| compound | symmetry | system | measured | functional | remark | result |
|---|---|---|---|---|---|---|
| NaSrInF6 | P312 | at 10 GPa | - | PBEsol | - | average volume per atom 13.6 A^3/atom |
| SrAcGaO4 | I4mm | - | - | r2SCAN | - | total (electronic + ionic) dielectric constant 22.1 |
| tetragonal Cu<sub>2</sub>ZnBr<sub>4</sub> | I-42m, No. 121 | - | - | r2SCAN | - | total (electronic + ionic) dielectric constant 6.3 |
| triclinic BaAlGaSiSe<sub>6</sub> | P1, No. 1 | - | - | r2SCAN | - | CBM effective mass 0.44 m0 |
| monoclinic K<sub>2</sub>CdBr<sub>2</sub>Cl<sub>2</sub> | C2/m, No. 12 | -2.25% biaxial strain in the (001) plane | - | PET-OMAD-S (machine-learned potential) | - | lowest optical-branch frequency at the BZ center (negative for an imaginary mode) 52.95 cm⁻¹ |
| rhombohedral AgRhSe<sub>2</sub> | R3m, No. 160 | - | - | r2SCAN | - | calculated E<sub>g</sub> 0.23 eV |
| beta-vanadium(V) oxide | P2<sub>1</sub>/m, No. 11 | -2.4% biaxial strain in the (001) plane | - | rVV10 | - | strain-induced change in total energy 10.11 meV atom⁻¹; direction-averaged in-plane stress σ<sub>ip</sub> (positive for tension) -5.755 GPa |
| CsCl-type IrAl | - | +2.25% biaxial strain in the (110) plane, other dimensions held | - | MACE-MPA-0 (machine-learned potential) | - | strain-induced change in total energy 23.36 meV atom⁻¹; direction-averaged in-plane stress σ<sub>ip</sub> (positive for tension) 11.28 GPa |
| cubic Sr<sub>2</sub>ScNbO<sub>6</sub> | Fm-3m, No. 225 | - | - | PBEsol | - | average volume per atom 13.1 A^3/atom |
| tetragonal Al<sub>2</sub>SiS | I-42d, No. 122 | - | - | LDA | - | reciprocal of the direction-averaged inverse hole effective mass 0.580 m0; modulus of rigidity (Hill average) 34.73 GPa; E<sub>Hill</sub> 89.74 GPa; single-crystal elastic constant C11 100.0 GPa; single-crystal elastic constant C12 60.64 GPa |
| hexagonal SnCdSeTe | P6<sub>3</sub>mc, No. 186 | - | - | rVV10 | without LO-TO splitting | highest-frequency Γ mode without LO–TO splitting 180 cm⁻¹ |
| Cd5HgS4Te2 | P3m1 | - | - | r2SCAN | - | formation energy from the elements -0.60 eV per atom |
| ZrNb2MoS8 | P3m1 | - | - | r2SCAN | doubtful: it includes the strain energy of another functional's geometry | formation energy from the elements -1.22 eV per atom |
| Sb2Ti4O11 | C2/m | - | - | AM05 | - | CBM effective mass 1.48 m0 |
| cubic CaThF<sub>6</sub> | Fm-3m, No. 225 | - | - | PET-MAD-S 1.6 (machine-learned potential) | - | bulk elastic modulus 59 GPa |
| orthorhombic MoTi<sub>3</sub>N<sub>4</sub> | Pmmm, No. 47 | - | - | HSE06 | - | calculated E<sub>g</sub> 0.00 eV |
| cubic TiNiCuAl | F-43m, No. 216 | -1% biaxial strain in the (001) plane | - | HSE12s | - | DOS within ~0.2 eV of E<sub>F</sub> 0.344 states/eV per atom; ⟨v<sub>F</sub>⟩ 4.462 10⁵ m/s; strain-induced change in total energy 1.249 meV atom⁻¹; direction-averaged in-plane stress σ<sub>ip</sub> (positive for tension) -1.675 GPa |
| cubic BeMg<sub>3</sub>Te<sub>4</sub> | P-43m, No. 215 | - | - | PBEsol | - | average high-frequency dielectric constant 6.149; direction-averaged n(0) 2.480; Δn (n<sub>e</sub> − n<sub>o</sub>) 0.000 |
| tetragonal Zn<sub>2</sub>PSe<sub>4</sub> | I-42m, No. 121 | - | - | PBEsol | without LO-TO splitting | highest-frequency Γ mode without LO–TO splitting 296 cm⁻¹ |
| Li2PtH6 | Fm-3m | - | - | optB88-vdW | - | average volume per atom 8.3 A^3/atom |
| orthorhombic ordered In<sub>0.2</sub>Ga<sub>0.8</sub>N | Imm2, No. 44 | - | In0.2Ga0.8N (alloy, P63mc): band gap = 2.4 eV (film, 298 K, n-type, corrected for Fermi energy using interpolated electron mass, resonant Raman scattering) | HSE06 | - | calculated minimum direct band gap 2.179 eV |
| trigonal MnBiSbO<sub>6</sub> | P312, No. 149 | - | - | LDA | doubtful | average volume per atom 11.5 A^3/atom |
| Ca2MgAsSb | Cmc21 | - | - | r2SCAN | - | average volume per atom 28.0 A^3/atom |
| monoclinic sodium hydrogen selenide | C2, No. 5 | - | - | HSE06 | - | calculated minimum direct band gap 3.748 eV |
| AgMg2Ga | R3m | - | - | SOGGA | - | average volume per atom 18.3 A^3/atom |
| Sc4As3Se | Cmmm | - | - | HISS+SOC | - | DOS within ~0.2 eV of E<sub>F</sub> 0.189 states/eV per atom |
| Ba2TiGeO6 | Fm-3m | - | - | HSE06 | - | calculated minimum direct band gap 4.248 eV |
| trigonal silicon phosphide | P-3m1, No. 164 | +1% biaxial strain in the (0001) plane | unstrained SiP (Cmc21): band gap = 1.71 eV | rev-vdW-DF2 | doubtful: the gap is so narrow that the bands may be crossed or inverted | calculated E<sub>g</sub> 0.12 eV |
| Cu2HgSnTe4 | I-42m, no. 121 | biaxial ε∥ = +2.25%, (001) plane | - | r2SCAN | - | perpendicular strain ε<sub>⊥</sub> along the (001) normal -2.785 % |
| VPbO2 | R-3m | +3% uniaxial strain along [1-100], other dimensions held | - | r2SCAN | without LO-TO splitting | highest-frequency Γ mode without LO–TO splitting 501 cm⁻¹ |
| NaLaS2 | R-3m | - | - | PBEsol+D3(BJ) | - | average volume per atom 23.5 A^3/atom |
| trigonal Ga<sub>3</sub>Al<sub>3</sub>N<sub>2</sub>As<sub>4</sub> | P3m1, No. 156 | - | - | MACE-MPA-0 (machine-learned potential) | without LO-TO splitting | highest-frequency Γ mode without LO–TO splitting 653 cm⁻¹ |